First-principles data

crystal, symmetry, functional, result, measured
LiInSe2, R-3m, HSE06, computed least direct gap 1.90 eV; density 5.40 g/cm³; energy above competing phases 91 meV/atom, "LiInSe2 (orthorhombic, Pna21): band gap = 2.86 eV (direct), density = 4.47 g/cm³"
Mg₃TeSeS, P6₃mc, HSE06, computed least direct gap 2.00 eV, -
SrZn₂P₂, P3̄m1, r2SCANh, computed least direct gap 1.81 eV; density 4.55 g/cm³; energy above competing phases -102 meV/atom, "smallest direct gap = 1.89 eV (powder, diffuse reflectance)"
AgGaP2S6, P-31c, HSE06, computed least direct gap 2.18 eV, -
RbCoF₄, P4/mbm, r2SCAN+U, computed least direct gap 2.57 eV, -
Li₅ZnSnSb, R3m, HSE06, computed least direct gap 1.25 eV, -
PbVO3, P4mm, HSE06, computed least direct gap 3.14 eV, -
Rb₃InS₃, C2/m, HSE06, computed least direct gap 3.46 eV, -
Fr₂NaLaCl₆, P3̄m1, r2SCAN0, computed least direct gap 7.24 eV; density 3.90 g/cm³; energy above competing phases 47 meV/atom, -
TiCCl₄F₄, P1̄, r2SCAN+rVV10, computed least direct gap 3.40 eV, -
TlCl, Pm-3m, r2SCANh, computed least direct gap 3.02 eV; computed band gap with spin-orbit coupling 2.51 eV; density 7.04 g/cm³; energy above competing phases -192 meV/atom, "smallest direct gap = 3.41 eV (CsCl structure, 4.2 K, X6+ to X6-), band gap = 3.2 eV (cubic), density = 7.004 g/cm³ (cubic)"
NaMgH₃, Pnma, r²SCAN, computed least direct gap 4.14 eV, -
ZnMn₂F₆, C2/m, HSE06, computed least direct gap 4.25 eV; density 4.19 g/cm³, -
Ag₃BiS₃, P2/c, r2SCAN+rVV10, computed least direct gap 0.49 eV, -
Lu₇Sc₅O₁₈, Pm, HSE06, computed least direct gap 5.37 eV; density 7.91 g/cm³; energy above competing phases 51 meV/atom, -
CsK₂Ag₃P₂, R3̄m, HSE06, computed least direct gap 1.61 eV, -